DFT results

- AlFe2B2 MAB phase: GGA-PBEsol net magnetization 0.47 μ_B/atom [measured: saturation moment per atom 0.5 μB (orthorhombic AlFe2B2 type, powder, SQUID magnetometry)]
- AgCuCo6 [No. 25]: r2SCAN meta-GGA net magnetization 1.42 μ_B/atom
- OsRbCsCl4Br2 [No. 119]: r2SCAN meta-GGA net magnetization 0.22 μ_B/atom
- Ba2CrNbO6 [Fm-3m], -1.6% uniaxial strain along [111]: GGA-PBEsol (remark: not the ground state) net magnetization 0.30 μ_B/atom
- FePt3Zn2 [P4/mmm]: PBEsol+SOC net magnetization 0.60 μ_B/atom
- C14H8Fe2N6O4S4 [No. 2], at 4 GPa: rVV10 net magnetization 0.05 μ_B/atom
- ZnCo2Mn [No. 225]: PBEsol+SOC net magnetization 0.84 μ_B/atom
- Cu2Sb-type MnAlGe [P4/nmm], -0.5% uniaxial strain along [100]: TASK net magnetization 0.99 μ_B/atom [measured: unstrained MnAlGe (Cu2Sb type, P4/nmm): saturation moment per atom 0.567 μB (spontaneous moment)]